compound  symmetry  system  method  remark  result  experimental value
O6RuSnSr2  No. 123  -  hybrid DFT (HSE06)  -  largest atomic spin magnetic moment 1.477 μB  -
barium hydride iodide (BaHI)  No. 129  -  DFT (r2SCAN)  -  electron effective mass m* 0.46 m₀  -
As3Ga4P  No. 215  on the lattice of In4As3P  DFT (PBEsol)  doubtful  lowest zone-centre optic mode frequency (negative when imaginary) 84.25 cm⁻¹  -
β-GaS  P63/mmc  -  MACE-MPA-0+D3(BJ) (machine-learned potential)  -  lowest zone-centre optic mode frequency (negative when imaginary) 24.69 cm⁻¹  -
hexagonal-diamond germanium  No. 194  -  hybrid DFT (HSE06)  -  theoretical band gap 0.28 eV  -
GeMn2Ni4Zn  No. 12  +2.4% uniaxial strain along [001]  WC  -  theoretical band gap 0.00 eV  -
rutile HfO2  P42/mnm  +3.6% biaxial strain in the (001) plane, other dimensions held  DFT (PBE)  without LO-TO splitting  maximum zone-center phonon frequency (no LO-TO splitting) 695 cm⁻¹  unstrained HfO2 (P21/c): highest zone-centre phonon = 773 cm⁻¹ (Raman scattering)
AsLiRh2  No. 225  at 6 GPa  DFT (PBEsol)  -  a 5.800 Å; ρ 9.792 g/cm³; mean NN distance 2.512 Å; shortest As–neighbor distance in the first coordination shell 2.512 Å; longest As–neighbour distance in the first coordination sphere 2.512 Å; relative change in volume ΔV/V0 -2.900 %  -